{"compound": "magnesium silicide", "space_group": "#225", "method": "DFT (LDA)", "volume [Å³ per atom]": 20.8, "experiment": "volume = 21.34 Å³/atom (diffraction)"}
{"compound": "ZrHf4O10", "space_group": "#12", "method": "DFT-PBE", "volume [Å³ per atom]": 10.9}
{"compound": "TiHfSr2O6", "space_group": "#123", "system": "at a pressure of 3 GPa", "method": "DFT-PBE", "volume [Å³ per atom]": 13.0}
{"compound": "ReZrS3Te", "space_group": "#156", "method": "PBE+D3(BJ)", "volume [Å³ per atom]": 20.8}
{"compound": "FeMg3Te4", "space_group": "#115", "system": "+3.6% (110) biaxial strain", "method": "MACE-MPA-0 (machine-learned potential)", "volume [Å³ per atom]": 33.6}
{"compound": "bismuth scandate", "space_group": "#99", "system": "at a pressure of 12 GPa", "method": "DFT-PBEsol", "volume [Å³ per atom]": 12.7, "experiment": "BiScO3 (C2) at ambient pressure: volume = 13.73 Å³/atom (diffraction)"}
{"compound": "Ti3HfBe4Si4", "space_group": "#10", "method": "SevenNet-0 (machine-learned potential)", "volume [Å³ per atom]": 13.1}
{"compound": "WMoN2", "space_group": "P-3m1", "system": "+3% uniaxial strain along [0001]", "method": "PET-OMat-S (machine-learned potential)", "volume [Å³ per atom]": 10.3}